* rhombohedral KGdN<sub>2</sub>H<sub>2</sub> in R-3m, no. 166: HSE06 hybrid DFT calculated least direct gap 2.76 eV, calculated band gap with spin-orbit coupling 2.74 eV, density 4.71 g/cm³, energy above competing phases 115 meV/atom
* tetragonal Ba<sub>3</sub>Si<sub>4</sub>S in I4/mcm, no. 140: HSE06 hybrid DFT calculated least direct gap 1.18 eV
* monoclinic Y<sub>2</sub>O<sub>3</sub> in C2/m, no. 12: HSE06 hybrid DFT calculated least direct gap 5.82 eV [experiment: Y2O3 (cubic bixbyite, Ia-3): optical gap = 5.71 eV (powder, diffuse reflectance)]
* monoclinic Ga<sub>2</sub>CrS<sub>4</sub> in C2/m, no. 12: r2SCAN+rVV10 calculated least direct gap 0.26 eV
* VP2O6 in C2/c: HSE06 hybrid DFT calculated least direct gap 4.14 eV
* NaCl-type BaPo: HSE06 hybrid DFT calculated least direct gap 2.54 eV, calculated band gap with spin-orbit coupling 1.26 eV
* monoclinic Sc<sub>2</sub>Ga<sub>4</sub>O<sub>9</sub> in C2/m, no. 12: HSE06 hybrid DFT calculated least direct gap 4.57 eV, calculated band gap with spin-orbit coupling 4.57 eV, density 4.99 g/cm³, energy above competing phases 11 meV/atom
* RbSc3Ti2N6 in P-3m1: r2SCAN meta-GGA calculated least direct gap 1.83 eV